| Formula | Space group | System | Method | Remark | Result | measured |
|---|---|---|---|---|---|---|
| NdCr₂AsO | I4₁/amd | - | BEEF-vdW | 4f moments left out | magnetization M 0.00 Bohr magnetons per atom | - |
| Ba₂AlF₇ | P4/nmm | - | r2SCAN | - | in-plane strain for the best match to the Si(001) substrate without symmetry breaking 0.1 %; minimal coincident interface area (MCIA) with Si(001) at 2% tolerance 30 Å²; lattice mismatch strain with Si(001) for the best simple match that retains symmetry 0.1 %; strain ε at the optimal simple lattice match with Si(001) 0.1 % | - |
| nonacobalt octasulfide | Fm-3m | - | r2SCAN | - | theoretical density 5.70 g/cm³; E_hull (compound itself excluded from the hull) 51 meV per atom; atomization energy per atom 4.32 eV atom⁻¹; total DOS at the Fermi energy 0.30 per eV per atom | density = 5.22 g/cm³ (cobalt pentlandite, natural mineral, some Fe and Ni replacing Co), cohesive energy = 4.23 eV per atom |
| Be₃Co₂S₅ | I-4m2 | - | r2SCAN | - | theoretical density 3.21 g/cm³; E_hull (compound itself excluded from the hull) 26 meV per atom; atomization energy per atom 4.47 eV atom⁻¹ | - |
| LiSrFeAs₂ | P3m1 | - | r2SCAN | - | largest atomic magnetic moment 3.38 μ_B; magnetisation μ_0M 0.00 T; ferromagnetic stabilization energy relative to the lowest competing magnetic order -292 meV per magnetic atom | - |
| YZnPO | R-3m | - | HSE06 | - | calculated lowest direct bandgap 2.10 eV | - |
| hexagonal MnNiGa | P6₃/mmc | - | r2SCAN | - | E_form -0.37 eV atom⁻¹ | - |
| ScMnAsO | P4/nmm | - | r²SCAN+rVV10 | - | theoretical density 4.15 g/cm³; atomization energy per atom 5.31 eV atom⁻¹; total DOS at the Fermi energy 0.08 per eV per atom | - |
| Mn₅Ir₂PtTe₂ | P4/nmm | - | PBE | - | largest atomic magnetic moment 3.45 μ_B; magnetisation μ_0M 0.00 T; magnitude of the spin polarization at the Fermi level 0.0 %; ferromagnetic stabilization energy relative to the lowest competing magnetic order -363 meV per magnetic atom | - |
| rhombohedral lanthanum ferrite | - | - | r2SCAN | - | E_form -2.78 eV atom⁻¹ | LaFeO3 (Pnma): formation enthalpy = -1351 kJ/mol (compiled experimental thermochemistry) |
| SrCa(OH)₄ | I4₁/a | - | r2SCAN | - | calculated band-gap energy 5.06 eV | - |
| zinc blende lithium chloride | - | - | r2SCAN | - | magnetization M 0.00 Bohr magnetons per atom | - |
| K₆MoO₃(SO₄)F₄ | P3m1 | - | HSE06 | - | calculated lowest direct bandgap 5.02 eV | - |
| NaMn₂GaO₄ | Pc | - | r2SCAN | - | theoretical density 4.24 g/cm³; E_hull (compound itself excluded from the hull) 28 meV per atom; atomization energy per atom 4.67 eV atom⁻¹ | - |
| MnBe | Pm-3m | compare: mixture | RPBE | - | RPBE equilibrium volume 10.26 A^3/atom; ΔE_f (RPBE) -0.122 eV atom⁻¹; highest RPBE on-site magnetic moment 2.46 μ_B | - |
| La₂Mn₂O₃Se₂ | I4/mmm | transition: Néel | r²SCAN fit to orders | - | Weiss temperature θ from a fit to spin-configuration energies -892 K; magnon band width W_mag (fit to spin configurations) 52 meV; spin-wave speed c from a spin model fitted to the energies of magnetic orderings 14.8 km s⁻¹ | - |
| BaLa₂ZnO₅ | I4/mcm | - | r2SCAN | - | E_form -3.07 eV atom⁻¹ | - |
| KLi2F3 | Immm | partner: Li(110) | PET-OMAD, on a structure that it relaxed and DFT didn't | - | MLIP work of adhesion W_ad with Li(110) (MLIP-relaxed structure, no DFT relaxation) 0.66 J m-2; ratio of work of adhesion to work of cohesion for the interface with Li(110) (relaxed and evaluated with a machine-learning interatomic potential, without DFT relaxation) 0.82; MLIP interfacial energy with Li(110) (MLIP-relaxed geometry, no DFT relaxation) 0.11 J m-2 | - |
| SrMn₂As₂ | P-3m1 | - | r2SCAN | - | magnetization M 0.00 Bohr magnetons per atom | - |
| Bi₂Mn₂O₃Se₂ | I4/mmm | - | r2SCAN | - | E_form -1.20 eV atom⁻¹ | - |
| MnO | P42/mnm | - | r²SCAN+U | - | in-plane strain for the best match to the Fe(001) substrate without symmetry breaking 0.4 % | - |
| corundum-type chromia | - | - | r2SCAN | - | E_form -2.45 eV atom⁻¹ | formation enthalpy = -1140 kJ/mol (trigonal, 298 K) |
| AlPO4 | I-4 | - | r2SCAN | - | magnetization M 0.00 Bohr magnetons per atom | - |
| MnNiZn | P-4m2 | - | r2SCAN | the magnetic order is undecided | magnetization M 1.45 Bohr magnetons per atom | - |